Calculated properties

3R graphite (C), initial symmetry C2/m; PET-OMat-S (machine-learned potential) (remark: doubtful: it includes the strain energy of another functional's geometry); energy relative to the P63/mmc phase -0.46 meV/atom
LaO4Ta (Cmmm, no. 65); r²SCAN; volume 14.8 A^3/atom; vs measured: LaO4Ta (Cmc21): volume = 13.70 Å³/atom (diffraction)